First-principles data

Formula & Symmetry & Case & Theory & Remark & Result & experiment \\
\hline
Mg$_3$Y$_3$PtSi$_2$ & #189 & neutral Y$_\text{Mg}$, 27-atom cell, from the pure elements & HSE06 hybrid DFT & doubtful: it includes the strain energy of another functional's geometry & defect formation enthalpy ΔH$_f$ 0.37 eV & - \\
L-LiTa$_3$O$_8$ & - & - & DFT (PBEsol) & - & volume 11.4 Å3/atom & LiTa3O8 (C2/c): volume = 11.41 Å³/atom (diffraction) \\
Pt$_7$SnSb$_2$ & #139 & (100) surface, 7.9 Å film & rev-vdW-DF2 & doubtful: it includes the strain energy of another functional's geometry & E$_{surf}$ 1.40 J/m^2 & - \\
cesium tetrafluoroaurate & #12 & Mg$_\text{Au}$ (site 2 of 2), 1 in 4 & r2SCAN meta-GGA & - & a-axis length 8.400 Å; lattice constant b 12.83 Å; c 5.307 Å; doped-site bond distance d$_{avg}$, averaged over the 4 nearest neighbours 1.896 Å; ΔV$_{atom}$/V$_{atom}$ -1.969 % & - \\
WMn$_2$Si & #225 & (110) surface, 10.1 Å film & PET-OMat-S (machine-learned potential) & - & E$_{surf}$ 2.59 J/m^2 & - \\
CaNi3PdGa6 & Amm2 & - & PET-OMat-S (machine-learned potential) & - & volume 15.7 Å3/atom & - \\
Co3Zn & P-6m2 & (11-20) surface, 3.8 Å film & r2SCAN meta-GGA & - & electronic DOS in a window of about ±0.2 eV centered on the Fermi energy 0.609 states/eV per atom; near-E$_F$ spin polarization -50.84 %; maximum local spin moment 2.148 Bohr magnetons & - \\
M'-YTaO4 & P2/c & Rh substituting for Y, 1 in 4 & DD-RSH-CAM & - & computed widest DOS gap near the Fermi level E$_F$ 5.459 eV; computed highest occupied to lowest unoccupied eigenvalue gap 5.459 eV & YTaO4 (P2/c): optical gap = 5.1 eV (at an unstated temperature, from absorption and luminescence, on a powder) \\
Ca3Mg7Ag4 & C2/m & Pb substituting for Mg (site 4 of 4), 1 in 21 & DFT (PBEsol) & - & energy of substitution -0.30 eV & - \\
Ti3Ru4Al & - & (100) film, about 9 Å thick ({110} on the underlying cubic axes), with Ir for the outermost Al & DFT (PBEsol) & - & vacuum work function 4.74 eV & - \\
Sn$_5$HgSe$_6$ & #12 & Ag$_\text{Sn}$ (site 1 of 3), 1 in 15 & HSE06 hybrid DFT & - & electronic DOS in a window of about ±0.4 eV centered on the Fermi energy 0.202 states/eV per atom & - \\
Li2GeZrSe4 & P2/m, monoclinic & P_Se (next to 1 Ge, 3 Li and 2 Zr), 1-in-16 replacement & r2SCAN meta-GGA & - & a-axis length 6.724 Å; lattice constant b 3.861 Å; c 6.822 Å; doped-site bond distance d$_{avg}$, averaged over the 6 nearest neighbours 2.645 Å; ΔV$_{atom}$/V$_{atom}$ -1.255 % & - \\
CdZn$_4$S$_2$Se$_3$ & #44 & (100) surface, 7.9 Å film & r2SCAN meta-GGA & - & E$_{surf}$ 0.42 J/m^2 & - \\
YPd$_4$P$_2$ & #12 & - & r2SCAN meta-GGA & - & electronic DOS in a window of about ±0.4 eV centered on the Fermi energy 0.364 states/eV per atom & - \\
MoAs2 & Cmc21 & (010) surface, 11.7 Å film & HSE06 hybrid DFT & - & vacuum work function 4.85 eV & - \\
HfGeS & #129 & Al$_\text{Ge}$, 1 in 8 & HSE06 hybrid DFT & - & computed highest occupied to lowest unoccupied eigenvalue gap 0.000 eV & - \\
ZnAl2O4 spinel & Fd-3m & - & HSE06 hybrid DFT & doubtful: it includes the strain energy of another functional's geometry & ΔE$_f$ -2.80 eV atom⁻¹ & formation enthalpy = -493.6 kcal/mol (gahnite, 298 K) \\
Sr$_3$Ca$_3$V$_4$O$_{14}$ & #65 & - & r2SCAN meta-GGA & - & avg. distance from Ca to its 9 NNs 2.626 Å & - \\
La$_3$Ru$_2$Sn$_7$ & #10 & In$_\text{Sn}$ (site 3 of 4), 1 in 14 & HSE06 hybrid DFT & - & energy of substitution 0.30 eV & - \\
Ca5Pd2 & P-1 & Ta substituting for Ca (4-fold site), 1 in 20 & HSE06 hybrid DFT & - & electronic DOS in a window of about ±0.4 eV centered on the Fermi energy 0.587 states/eV per atom & - \\
V$_4$Rh$_4$Co & #139 & (001) surface, 5.5 Å film & r2SCAN meta-GGA & doubtful & electronic DOS in a window of about ±0.2 eV centered on the Fermi energy 1.017 states/eV per atom; near-E$_F$ spin polarization 38.58 %; maximum local spin moment 2.014 Bohr magnetons & - \\
Pb$_3$SnO$_6$ & #148 & In$_\text{Pb}$ (site 1 of 2), 8.33% In & HSE06 hybrid DFT & doubtful & net spin magnetization integrated over the cell 1 Bohr magnetons & - \\
Fe$_2$Ge & #189 & - & PET-OMat-S (machine-learned potential) & - & Hill-averaged shear modulus G$_H$ 27.39 GPa; Hill-averaged Young's modulus 76.37 GPa; c$_{11}$ 185.7 GPa; c$_{12}$ 157.7 GPa; c$_{13}$ 97.04 GPa; c$_{33}$ 111.6 GPa & - \\
Ta$_4$SiSe$_8$ & #216 & (001) surface, 10.3 Å film & rVV10 & doubtful: it includes the strain energy of another functional's geometry & E$_{surf}$ 0.47 J/m^2 & - \\